crystal, symmetry, case, theory, remark, result, observed
GdCoSi2, Cmcm, -, r2SCAN, -, shear modulus 68 GPa; Young's modulus 173 GPa, -
SrZnBi2, I4/mmm, H interstitial, r2SCAN+rVV10, -, binding energy of one added H atom -0.55 eV; volume that one added H atom takes up 4.5 Å³; change of the cell's net moment with one H atom added 0.00 μB, -
Ti5In2C3, R-3m, (0001) surface, r2SCAN, -, surface energy 1.80 J/m², -
HgS2O7, P21/c, -, r2SCAN, -, bulk modulus 22 GPa, -
Sr(N3)2, P21/m, -, r2SCAN+rVV10, -, formation energy -0.28 eV per atom, "Sr(N3)2 (Fddd): formation enthalpy = 7.193 kJ/mol, or 0.01065 eV/atom (thermochemical measurement)"
RbPbCl3, Pnma, -, r2SCAN+rVV10, -, volume 30.1 Å³ per atom, -
Bi2O2S, Pnnm, vanadium substitutional on Bi, the study of a defect in HSE06 (with r2SCAN's lattice and size correction), -, "defect's donor level by HSE06, below the conduction-band bottom 0.75 eV; defect's deepest level by HSE06, from the nearer band edge 0.75 eV", -
Rb2Ge2S5, C2/c, -, r2SCAN+rVV10, -, volume 28.4 Å³ per atom, -
tetragonal Mg2TiO4, -, -, r2SCANh, -, computed band gap 4.94 eV, -
InHf4N3, P63/mmc, "neutral N vacancy, N-rich chemical potentials", r2SCAN, -, formation energy 3.77 eV, -
Ba3SrTi4O12, R3m, non-spin-polarized, r2SCANh, -, volume 12.7 Å³ per atom, -
Ho3GaO6, Cmc21, -, G0W0@r2SCAN, 4f levels left out, computed band gap by G0W0 5.97 eV, -